First-principles data

formula	space group	case	expt.	functional	result
rhombohedral In4Se3S	R3m	at 0.5 GPa	-	r²SCAN+D4	theoretical direct gap Eg,dir 0.911 eV
TiAuAl	F-43m	on the lattice of HfAuAl	-	DD-r²SCANH	theoretical direct gap Eg,dir 1.071 eV
InAl3N4	R3m	-	-	hybrid DFT (HSE06)	theoretical direct gap Eg,dir 2.474 eV
SrCO3	R3m	-	SrCO3 (strontianite (aragonite type), Pnma): shear modulus 32 GPa (single crystal, 298 K, from single-crystal stiffnesses, Brillouin spectroscopy)	HSE12s	theoretical direct gap Eg,dir 6.899 eV; hole effective mass (harmonic mean over directions) 1.827 m0; Hill-averaged shear modulus GH 32.88 GPa; Hill Young's modulus EH 82.70 GPa; C11 149.8 GPa; C12 46.37 GPa
Cs2HgPo2	C2/m	+0.5% uniaxial strain along [001]	-	hybrid DFT (HSE06)	theoretical direct gap Eg,dir 1.821 eV
trigonal KSbS2	P-3m1	-	KSbS2 (C2/c): band gap 1.67 eV (polycrystal, 300 K, database entry flagged as not calculated)	DFT (r2SCAN)	theoretical direct gap Eg,dir 1.540 eV
double perovskite MgLa2GeO6	-	-	-	evGW0@r²SCAN	theoretical direct gap Eg,dir 7.923 eV
tetragonal K2TlInCl8	I-4	at 3 GPa	-	r²SCAN+D3(BJ)-ATM	theoretical direct gap Eg,dir 3.082 eV